First-principles data

Formula  Symmetry  System  Theory  Remark  Result  experiment
intermetallic Fe5Co2  C2/m  -  LDA  -  electronic density of states near the Fermi level (within about 0.2 eV) 0.800 states/eV per atom; electron spin polarization in an energy window around EF -12.26 %; largest on-site spin moment 2.515 μ_B  -
intermetallic Sc3Co2Al4  P-6  no spin  MS0  -  electronic density of states near the Fermi level (within about 0.2 eV) 0.431 states/eV per atom; energy relative to the ferromagnetically initialized state 119.5 meV per Co atom  -
NbSn2S3Te2Se  Cm  -  rVV10  -  electronic density of states near the Fermi level (within about 0.2 eV) 0.319 states/eV per atom  -
Ti3Pd3Si2Ge  P-6  -  MGGAC  -  electronic density of states near the Fermi level (within about 0.2 eV) 0.439 states/eV per atom  -
ThCuSbO  P4/nmm  -  LAK  -  electronic density of states near the Fermi level (within about 0.2 eV) 0.043 states/eV per atom  -
TlKIn2O2  Cm  at 6 GPa  PBEsol  -  electronic density of states near the Fermi level (within about 0.2 eV) 0.125 states/eV per atom  -
hafnium nickel phosphide Hf3NiP  Cmcm  -  BEEF-vdW  -  electronic density of states near the Fermi level (within about 0.2 eV) 0.497 states/eV per atom  -
intermetallic NbW6Al  P4/mmm  +2.4% biaxial strain in the (001) plane  LDA  -  electronic density of states near the Fermi level (within about 0.2 eV) 0.824 states/eV per atom  -
lutetium indium carbide Lu3InC  Pm-3m  +1.6% biaxial strain in the (110) plane, other dimensions held  PBEsol  -  electronic density of states near the Fermi level (within about 0.2 eV) 0.139 states/eV per atom; E_strain 7.275 meV atom⁻¹; ⟨σ∥⟩ (tension positive) 3.537 GPa  -
Zr5Ni4Al  P4/m  +1.6% uniaxial strain along [110], other dimensions held  r2SCAN  -  electronic density of states near the Fermi level (within about 0.2 eV) 0.622 states/eV per atom; E_strain 2.687 meV atom⁻¹; uniaxial stress (tension positive) 3.345 GPa  -
tungsten gallium carbide W2GaC  P6_3/mmc  -  LDA  -  electronic density of states near the Fermi level (within about 0.2 eV) 0.535 states/eV per atom  -
platinum cobalt germanide PtCo2Ge4  R-3m  -  HISS  -  electronic density of states near the Fermi level (within about 0.2 eV) 0.323 states/eV per atom  -
zirconium bismuth antimonide Zr2BiSb3  Fmm2  -  r2SCAN  -  electronic density of states near the Fermi level (within about 0.2 eV) 0.197 states/eV per atom  -
Y2CoReCSi2  Cm  -  r2SCAN  -  electronic density of states near the Fermi level (within about 0.2 eV) 0.384 states/eV per atom  -
Zr2Mo2CN3  Imm2  -  r²SCAN-L  -  electronic density of states near the Fermi level (within about 0.2 eV) 0.441 states/eV per atom  -
intermetallic LaAu4Pb3  P4/mmm  -  r2SCAN  doubtful  electronic density of states near the Fermi level (within about 0.2 eV) 0.360 states/eV per atom  -
SrRhIrGe2  I-4m2  -  LDA  -  electronic density of states near the Fermi level (within about 0.2 eV) 0.281 states/eV per atom  -
rubidium osmium sulfide Rb3OsS4  I4/mmm  -  r2SCAN  -  electronic density of states near the Fermi level (within about 0.2 eV) 0.566 states/eV per atom; electron spin polarization in an energy window around EF 53.19 %; largest on-site spin moment 0.838 μ_B  -
HfNbGaC  P-6m2  -  PBEsol  -  electronic density of states near the Fermi level (within about 0.2 eV) 0.298 states/eV per atom; GH 108.4 GPa; Young's modulus E in the Hill approximation 269.2 GPa; C11 311.2 GPa; C12 103.6 GPa; C13 114.6 GPa  -
Ag2CuAlSe4  I-4  -  r2SCAN  -  electronic density of states near the Fermi level (within about 0.2 eV) 0.765 states/eV per atom  -
WIn2OF5  I4mm  -  r2SCAN  doubtful: the average over energy may be far from the value at the Fermi level itself, and can even change the other way  electronic density of states near the Fermi level (within about 0.2 eV) 0.607 states/eV per atom  -
vanadium selenide VSe  P6_3/mmc  +2.4% uniaxial strain along [1-100]  LDA  not the ground state  electronic density of states near the Fermi level (within about 0.2 eV) 1.173 states/eV per atom; average Fermi velocity 2.078 10⁵ m/s; electron spin polarization in an energy window around EF 62.72 %; largest on-site spin moment 2.066 μ_B  -
intermetallic Mn3Sn  P6_3/mmc  -  r2SCAN  -  electronic density of states near the Fermi level (within about 0.2 eV) 0.800 states/eV per atom; electron spin polarization in an energy window around EF -51.90 %; largest on-site spin moment 3.770 μ_B  ordered moment 3 μB (for Mn, by neutron diffraction)
ordered Cd0.8Hg0.2O  C2/m  +3.6% biaxial strain in the (001) plane, other dimensions held  PBEsol  doubtful: the average over energy may be far from the value at the Fermi level itself, and can even change the other way  electronic density of states near the Fermi level (within about 0.2 eV) 0.287 states/eV per atom  -
Y4SiGeSe2  Cmmm  -  MGGAC  -  electronic density of states near the Fermi level (within about 0.2 eV) 0.167 states/eV per atom  -
ordered Sn2.5Si0.5Pb2  Cm  -  optB88-vdW  -  electronic density of states near the Fermi level (within about 0.2 eV) 0.188 states/eV per atom  -
tantalum tungsten nitride Ta2W3N5  Amm2  +2% biaxial strain in the (001) plane, other dimensions held  PBEsol  -  electronic density of states near the Fermi level (within about 0.2 eV) 0.417 states/eV per atom; E_strain 23.20 meV atom⁻¹; ⟨σ∥⟩ (tension positive) 17.31 GPa  -
AgTeS2  Pmn21  -  TASK  -  electronic density of states near the Fermi level (within about 0.2 eV) 0.152 states/eV per atom  -
P  R-3m  started as R-3m  r²SCAN+D3(BJ)  -  electronic density of states near the Fermi level (within about 0.2 eV) 0.124 states/eV per atom  -
intermetallic Ru7Al  Fm-3m  +6.75% shear strain between [110] and [001]  r2SCAN  doubtful  electronic density of states near the Fermi level (within about 0.2 eV) 1.093 states/eV per atom; E_strain 35.23 meV atom⁻¹  -
intermetallic AgCuCoSn  Pmmm  +1.5% shear strain between [010] and [100]  LAK  -  electronic density of states near the Fermi level (within about 0.2 eV) 0.701 states/eV per atom; average Fermi velocity 3.439 10⁵ m/s; E_strain 0.918 meV atom⁻¹; shear stress 1.222 GPa  -
La2Sc4As2S  Cm  -  BEEF-vdW  -  electronic density of states near the Fermi level (within about 0.2 eV) 1.031 states/eV per atom  -